Crystal  Symmetry  Case  Method  Remark  Result  observed
PSY2  P4/mmm  -  AM05  -  average volume per atom 21.2 Å³ per atom  -
Ge2NbSi2Ti  F222  (110) facet, 4.2 Å film  PET-OMAD-S (machine-learned potential)  -  γ_surf 1.47 J/m^2  -
AlGa2InS6  R3  substitutional Ge on the Ga site (Ge_Ga) (site 1 of 2), 1 in 6  LDA  doubtful: it includes the strain energy of another functional's geometry  substitution energy E_sub 1.26 eV  -
ZrSiO4 (zirconium silicate)  C2  -  r2SCAN+SOC  -  average volume per atom 16.3 Å³ per atom  ZrSiO4 (I41/amd): volume 10.94 Å³/atom (diffraction)
Ca4Ag2PbBi  R-3m  Pd substituting for Ag, 1 in 8  PET-MAD-S 1.6 (machine-learned potential)  -  substitution energy E_sub -0.38 eV  -
Y2TaNbO8  C2  neutral Nb-on-Y antisite (site 1 of 2), 24-atom cell  r²SCAN  -  mean outward relaxation of the nearest neighbours around the defect -0.055 Å; maximum host-atom displacement 0.076 Å  -
Cd4S2SeTe  Pm  -  PBE  -  mean S–neighbor distance (4 nearest neighbors) 2.613 Å; mean Se–neighbor distance (4 nearest neighbors) 2.684 Å  -
Cr2Se4Zn  Fd-3m  neutral Se-site vacancy (V_Se), 28-atom cell  LDA  doubtful: the moment doesn't fit the electron count, so bands are partly filled on this k-mesh  net magnetic moment of the simulation cell (spin only) 25.87 μ_B; maximum site-projected spin moment 3.685 μ_B  -
AuInSn  R-3m  (0001) surface, 7.6 Å film  r²SCAN  -  work function 4.42 eV  -
In3GaTeSe3  Cm  -  SevenNet-0+D3(BJ) (machine-learned potential)  -  lowest Γ-point phonon frequency excluding acoustic modes (imaginary reported as negative) 23.41 1/cm  -
CdScInO4  R3m  neutral Cd vacancy, 28-atom cell, from the pure elements  PW91  doubtful: it includes the strain energy of another functional's geometry  formation energy 5.27 eV  -
ordered W0.25Mo0.75N  Cm  substitutional Sn on the W site (Sn_W) (site 1 of 2), 1 in 4  r2SCAN+SOC  doubtful: it includes the strain energy of another functional's geometry  substitution energy E_sub 4.09 eV  -
corundum-type In2O3  R-3c  (0001) surface, 12.3 Å film  HSE06@PBE  -  CBM depth below vacuum 4.67 eV  In2O3 (Ia-3): electron affinity 4.5 eV
GaTaTe4  P2/m  sheet, 1 layer  PBE+D3(BJ)  -  work function 4.77 eV  -
Hg2S2TeZn  Imm2  (100) facet, 6.4 Å film  HSE06  -  calculated energy gap 2.07 eV  -
WC-type molybdenum mononitride  P-6m2  (11-20) facet, 8.6 Å film  PET-OMAD-S (machine-learned potential)  -  γ_surf 2.08 J/m^2  -
delta-titanium hydride  Fm-3m  substitutional N on the H site (N_H), 1 in 16  r²SCAN  -  electronic density of states near the Fermi level (within about 0.4 eV) 0.387 states/eV per atom  -
Co2Ir  C2/c  (001) facet, 8.3 Å film  PBE  -  average nearest-neighbour interatomic distance 2.514 Å; slab thickness between the outermost nuclei 6.232 Å; min. internuclear distance 2.498 Å  -
As2BaHgSr  P3m1  (11-20) facet, 9.2 Å film  PBEsol  -  γ_surf 0.39 J/m^2  -
Au3K3Sb2  R-3m  -  PBEsol  -  maximum phonon frequency at Γ (simulation cell) 191.7 1/cm  -
HfMoCN  P3m1  P substituting for N, 1 in 9  r²SCAN  -  a 3.021 Å; unit-cell parameter c 5.802 Å; mean dopant-site bond length (CN = 6) 2.395 Å; relative variation of the volume per atom 2.906 %  -
PbCl2-type barium chloride  -  (010) facet, 7.1 Å film  PET-OMAD-S (machine-learned potential)  -  γ_surf 0.31 J/m^2  -
cuprite cuprous oxide  -  (111) facet, 9.8 Å film  LAK  -  CBM depth below vacuum 4.10 eV  Cu2O (cuprite, Pn-3m): electron affinity 3.1 eV (300 K, approximate)
AuCsO  I4/mmm  substitutional F on the O site (F_O), 25% F  HSE06@PBE  -  calculated energy separation between the highest filled and lowest empty states 1.138 eV; net magnetic moment of the simulation cell (spin only) 1 μ_B; maximum site-projected spin moment 0.164 μ_B  -
hexagonal diamond tin  -  (0001) facet, 3.8 Å film, hydrogen-capped  r²SCAN  -  IP 5.05 eV  -
Ti3CoNi4Si4  Pm  neutral Ni vacancy (site 3 of 4), 24-atom cell  r²SCAN  -  electronic density of states near the Fermi level (within about 0.4 eV) 0.686 states/eV per atom  -
NaTaO3 (sodium tantalate)  Cmcm  (100) facet, 14.4 Å film  PBEsol  -  CBM depth below vacuum 3.53 eV  -
NTiZr  Cmmm  (100) facet, 3.5 Å film  PBEsol  -  γ_surf 2.21 J/m^2  -
Si (silicon)  C2/m  (001) facet, 20.4 Å film, hydrogen-capped  PBEsol  -  slab thickness between the outermost non-H nuclei 20.41 Å; shortest distance between non-H atoms 2.316 Å  -
lautite (AsCuS)  Pnma  neutral S-site vacancy (V_S), 24-atom cell  LDA  -  electronic density of states near the Fermi level (within about 0.4 eV) 0.112 states/eV per atom  -
CNTi2  R-3m  -  PBEsol  -  average volume per atom 9.6 Å³ per atom  -
ordered GeSe1.5S0.5  P1  -  PBE  -  mean S–neighbor distance (2 nearest neighbors) 2.258 Å  -